Calculated properties

At the BEEF-vdW level, H-form phosphorus(V) oxide shows a unit-cell parameter a of 10.381 angstrom and a lattice constant c of 13.843 angstrom. In experiments on it, a = 10.2, c = 13.5 Å (diffraction).
At the revPBE level, ScOs2 (P63/mmc) shows a formation energy per atom of -0.38 eV per atom.
According to G₀W₀@HSE06, hausmannite (trimanganese tetroxide) (r2SCAN+U relaxed structure) has a calculated band gap Eg of 3.36 eV.
At the vdW-DF3-opt2 level, AlSb (F-43m) shows a compressional wave velocity vp of 4.66 km/s, a transverse sound velocity vt of 2.65 km/s and a Debye characteristic temperature of 281 K. Measurements on it find a longitudinal speed of sound of 4.91 km/s, a transverse speed of sound of 2.84 km/s and a Debye temperature of 292 K (zincblende, 300 K).
At the HSEsol level, cubic Al20Ti2La (Fd-3m, cubic) shows a mean atomic volume of 16.9 Å³ per atom. When it is measured, the volume is 17.52 Å³/atom (298 K, diffraction).
At the revPBE level, Zr2Ag (I4/mmm) shows a formation energy per atom of -0.11 eV per atom.
At the optB88-vdW level, AuCu3-type In3Yb shows a formation energy per atom of -0.37 eV per atom.
According to AM05, defect chalcopyrite CdGa2S4 (I-4) has a mean atomic volume of 22.7 Å³ per atom. Measurements on it find a volume of 22.37 Å³/atom (diffraction).
According to r²SCAN+D3, zinc-blende InP (F-43m) has a NAC-corrected ω_max at Γ of 343 1/cm and a zone-center LO phonon frequency of 343 1/cm. In the lab, InP (F-43m) shows a zone-centre LO phonon of 345 cm⁻¹ (zincblende).
According to rVV10, B1 strontium sulphide has a mean atomic volume of 27.7 Å³ per atom. Experiment gives it a volume of 27.26 Å³/atom (diffraction).
According to RPBE, chloropyromorphite (lead chloride phosphate) has a mean atomic volume of 16.9 Å³ per atom. Measurements on Pb5(PO4)3Cl (P63/m) find a volume of 15.09 Å³/atom (diffraction).
According to PET-OMATPES (a learned potential that was trained on r²SCAN), at its own relaxed structure and not DFT's, CeB4 (P4/mbm) has a formation energy per atom of -0.68 eV per atom.
At the BEEF-vdW level, cubic cuprous nitride shows a unit-cell parameter a of 3.862 angstrom. Measurements on Cu3N (Pm-3m) find a = 3.807 Å (ReO3 type).
According to r²SCAN0, orthorhombic VAgCs2S4 (Fddd, orthorhombic) (structure from r2SCAN with the rVV10 vdW correction) has a calculated band gap Eg of 3.31 eV.
At the optB86b-vdW level, delta-Ni3Nb shows a unit-cell parameter a of 4.226 angstrom, a unit-cell edge length b of 5.079 angstrom and a lattice constant c of 4.523 angstrom. Experimentally, Ni3Nb (Pmmn) has a = 4.26, b = 5.116, c = 4.565 Å (diffraction, on the paper's own axes).
According to DFT (PBEsol), beta-brass (ZnCu) (Pm-3m, cubic) has a second-order elastic constant C33 of 146 GPa, a second-order elastic constant C44 of 98.0 GPa and a second-order elastic constant C66 of 98.0 GPa. In experiments on ZnCu (Pm-3m), the C44 is 82.4 GPa (experiment).